DFT (LDA) run on PdSeO3 (space group P21/m), sheet, 2 layers finished: electron affinity = 4.45 eV
vdW-DF-cx run on orthorhombic Pd-Sn compound PdSn4 (space group Ccce) (remark: doubtful: it includes the strain energy of another functional's geometry) finished: formation energy = -0.24 eV per atom [experiment: formation enthalpy = -135 kJ/mol, or -0.2798 eV/atom]
DFT-PBEsol run on C54 Si2Ti, (001) surface, thickness t = 4.3 Å finished: work function = 4.06 eV [experiment: Si2Ti (Fddd): work function = 3.95 eV]
DFT-r2SCAN run on Ru, (111) film, about 11 Å thick, with Ir for the outermost Ru finished: work function = 5.30 eV
DFT-PBEsol run on tetragonal gadolinium nickel silicide GdNiSi (space group P4/nmm), (100) surface, thickness t = 8.0 Å finished: surface energy = 1.50 J/m²
DFT-r2SCAN run on CaF2-type CoSi2, (110) surface, thickness t = 3.8 Å finished: work function = 4.91 eV [experiment: CoSi2 (Fm-3m): work function = 4.4 eV (approximate mid-value of reported values)]
PET-OMat-S+D3(BJ) (machine-learned potential) run on rhombohedral Sb2SeTe2 (space group R3m) finished: volume = 29.8 Å³ per atom [experiment: Sb2SeTe2 (R-3m): volume = 30.32 Å³/atom (302 K, diffraction)]
PBE0 run on Sn3SiGe4 (space group P3m1) (remark: doubtful: the step to a band edge, which was taken from another method's bands, may not hold here) finished: calculated gap between filled and empty levels = 0.000 eV
AM05 run on monoclinic B2Ba2CaO6 (space group C2/m), (100) surface, thickness t = 12.6 Å finished: ionization potential = 3.52 eV
PET-MAD-S 1.6 (machine-learned potential) run on rhombohedral indium aluminum arsenide In4AlAs5 (space group R3m) (remark: without LO-TO splitting) finished: highest zone-center phonon frequency = 364 cm⁻¹
DFT-PBEsol run on Sn3Si5 (space group I-42m) finished: formation energy = 0.28 eV per atom
MACE-MPA-0 (machine-learned potential) run on orthorhombic titanium iridium oxide TiIrO4 (space group Cmmm) finished: volume = 11.1 Å³ per atom
DFT (LDA) run on trigonal gallium phosphide GaP (space group P3m1), Ru replacing Ga (Ru_Ga), 1-in-18 replacement (remark: doubtful) finished: net spin moment of the cell = 0.243 μB, largest spin moment on one atom = 0.090 μB
PET-OMat-S (machine-learned potential) run on cubic Co-Cu-Al compound CoCuAl (space group F-43m), (110) surface, thickness t = 5.8 Å finished: surface energy = 1.33 J/m²
AM05 run on orthorhombic AsLi6Sb (space group Amm2) finished: formation energy = -0.63 eV per atom
HSEsol run on VSeO4 (space group P21/c), neutral Se vacancy, 48-atom cell finished: calculated gap between filled and empty levels = 1.817 eV, net spin moment of the cell = 4 μB, largest spin moment on one atom = 0.718 μB
DFT-r2SCAN run on CuPt-ordered As2GaIn, neutral Ga monovacancy (V_Ga), vs. pure elements, 28 atoms/cell (remark: doubtful) finished: formation energy = 2.94 eV
RPBE run on tetragonal Ga-Ta compound Ga2Ta3 (space group P4/mbm) finished: density of states within about 0.2 eV of the Fermi level = 0.308 states/eV per atom
DFT-PBEsol run on cubic lithium barium calcium hydride Li2BaCaH6 (space group Fm-3m) (remark: doubtful: the cell and its end members may not have kept one structure) finished: energy of mixing from LiBaH3 and LiCaH3 in the Pm-3m structure = 24.07 meV/atom
DFT-PBEsol run on monoclinic scandium gallium aluminum nitride Sc2Ga3AlN6 (space group Cm) finished: mean electron effective mass = 0.24 electron masses
DFT-PBE run on orthorhombic Ge3N8Si3 (space group Imm2), B replacing Si (B_Si) (6-fold site), 1-in-6 replacement finished: net spin moment of the cell = 0.998 μB, largest spin moment on one atom = 0.282 μB
DFT (LDA) run on zinc-blende GeSi, (110) surface, H-terminated 5.9 Å slab finished: ionization potential = 4.82 eV
DFT-r2SCAN run on rock-salt CTa, neutral H interstitial (H_i), 32-atom simulation cell finished: density of states within about 0.4 eV of the Fermi level = 0.278 states/eV per atom
DFT-PBE run on hexagonal FeGe (space group P6/mmm), (10-10) surface, thickness t = 5.7 Å finished: net magnetic moment = 0.94 μB per atom
r2SCAN+D3(BJ) run on tetragonal ILaO (space group P4/nmm), atomically thin sheet, 1 layer thick finished: mean distance to the nearest neighbour = 2.756 Å, height between the outermost atoms = 6.188 Å, lattice constant a = 4.139 Å
PBEsol+D3 run on tetragonal BrHSr (space group P4/nmm) finished: hole mass (harmonic mean over directions) = 0.692 m_e
DFT-r2SCAN run on monoclinic scandium aluminum gallium oxide Sc2AlGaO6 (space group Cm) finished: energy of mixing from ScAlO3 and ScGaO3 in the Cm structure = -6.232 meV/atom
DFT-PBE run on HfSnGe2O8 (space group I-4), Ga substituting for Ge (site 1 of 2), 1 in 8 finished: net spin moment of the cell = 1 μB, largest spin moment on one atom = 0.092 μB
optB88-vdW run on trigonal CHfN2Ti2 (space group P-3m1) (remark: doubtful: it includes the strain energy of another functional's geometry) finished: formation energy = -1.81 eV per atom
PBE+D4 run on monoclinic C3N8Si3 (space group Pm), neutral Si-on-C antisite (Si_C) (site 1 of 3), vs. pure elements, 42 atoms/cell (remark: doubtful: it includes the strain energy of another functional's geometry) finished: formation energy = -4.15 eV
DFT-HSE06 run on 2H-AlN, (10-10) surface, thickness t = 5.4 Å finished: calculated band gap = 3.70 eV [experiment: bulk AlN (wurtzite, P63mc): band gap = 6.0 eV (300 K)]
DFT-PBEsol run on rhombohedral magnesium calcium oxide MgCaO2 (space group R-3m), (10-10) surface, thickness t = 4.6 Å finished: calculated band gap = 1.77 eV